* NiCu (Fdd2, No. 43): LAK net moment 0.29 μB/atom
* Cd4HgTe5 (R3m, No. 160), -1.6% equibiaxial strain in (0001): PET-OMat-S (machine-learned potential) volume 35.8 Å³/atom
* SnGe2Si2 (Cm, No. 8), +1% equibiaxial strain in (001): HSE06@PBE calculated smallest direct gap 1.070 eV
* CdTeMoO6 (P-42_1m, No. 113), -4.5% (001) biaxial strain, out-of-plane dimension fixed: rev-vdW-DF2 mean electron mass 1.22 m_e
* Ga3AlO6 (R3, No. 146): PBE (remark: doubtful: it includes the strain energy of another functional's geometry) energy of formation -2.07 eV/atom
* thallium arsenic selenide (R3m, No. 160), at p = 2 GPa: PET-MAD-S 1.6 (machine-learned potential) volume 27.8 Å³/atom; vs measured: Tl3AsSe3 (R3m) at ambient pressure: volume 28.50 Å³/atom (diffraction)
* VTaGe4 (Pmc2_1, No. 26): LDA density of states within about 0.4 eV of the Fermi level 0.564 states/eV per atom
* PbSiGe2 (P-4m2, No. 115), fixed SnSiGe2 cell: PBEsol (remark: doubtful) density of states within about 0.2 eV of the Fermi level 0.079 states/eV per atom